First-principles data

At the GFN1-xTB (tight binding) level, rutile-type ruthenium dioxide (+1.5% biaxial strain in the (110) plane) (remark: without LO-TO splitting) shows a top zone-centre optical mode of 544 cm-1. In the lab, unstrained RuO2 (rutile, P42/mnm) shows a highest zone-centre phonon of 716 cm⁻¹ (single crystal, B2g, highest of Raman-active modes only, Raman scattering). According to PBEsol, ScTlGeCl6 in P312 (remark: without LO-TO splitting) has a top zone-centre optical mode of 291 cm-1. According to PBEsol, the beryllium zinc selenide BeZn3Se4 in Pm (+2.4% biaxial strain in the (010) plane, other dimensions held) (remark: without LO-TO splitting) has a top zone-centre optical mode of 442 cm-1. At the PBEsol level, BeZn2Te3 in P3m1 (at 1 GPa) (remark: without LO-TO splitting) shows a top zone-centre optical mode of 477 cm-1. According to SevenNet-l3i5 (machine-learned potential), TaVTi4Ga2 intermetallic in I4/mmm (+2% biaxial strain in the (001) plane, other dimensions held) (remark: doubtful: it relaxed to a cell whose proportions differ from the given one's by over 8%; without LO-TO splitting) has a top zone-centre optical mode of 254 cm-1. According to r²SCAN+D3(BJ), YClBr2 in C2/m (+1.5% biaxial strain in the (001) plane) (remark: without LO-TO splitting) has a top zone-centre optical mode of 259 cm-1. According to rVV10, indium monosulfide in R-3m (+1.5% shear strain between [11-20] and [0001]) (remark: without LO-TO splitting) has a top zone-centre optical mode of 276 cm-1. In the lab, unstrained InS (Pnnm) shows a highest zone-centre phonon of 317.6 cm⁻¹ (single crystal, 300 K, Raman scattering). At the r2SCAN level, Cd4ZnSeTe4 in I-4m2 (-2.25% biaxial strain in the (001) plane, other dimensions held) (remark: without LO-TO splitting) shows a top zone-centre optical mode of 194 cm-1. According to HSE06+D3(BJ), ScAs3S6 in R3m (remark: without LO-TO splitting) has a top zone-centre optical mode of 398 cm-1. According to PBEsol, Ti5Mo3 intermetallic in Im-3m (remark: without LO-TO splitting) has a top zone-centre optical mode of 268 cm-1. According to MACE-MPA-0 (machine-learned potential), HgTe in P3221 (remark: without LO-TO splitting) has a top zone-centre optical mode of 166 cm-1. Measurements on HgTe (zinc blende, F-43m) find a highest zone-centre phonon of 116 cm⁻¹ (film, 1.5 K, resonant Raman scattering). According to PBEsol, Sn4CdSeTe4 in R3m (on the lattice of Sn4GeSeTe4) (remark: without LO-TO splitting) has a top zone-centre optical mode of 137 cm-1. According to r2SCAN, Be2Zn2STe3 in Pm (remark: without LO-TO splitting) has a top zone-centre optical mode of 511 cm-1. At the PBEsol level, HfTa2Ge2Si4 in C222 (remark: without LO-TO splitting) shows a top zone-centre optical mode of 394 cm-1. According to PET-OMat-S (machine-learned potential), NbMnFeSn intermetallic in F-43m (remark: without LO-TO splitting) has a top zone-centre optical mode of 252 cm-1. At the AM05 level, cubic copper nitride (+1.5% uniaxial strain along [111]) (remark: without LO-TO splitting) shows a top zone-centre optical mode of 672 cm-1. Measurements on Cu3N (cubic anti-ReO3, Pm-3m) find a highest zone-centre phonon of 629.1 cm⁻¹ (film, FTIR reflectivity and transmissivity).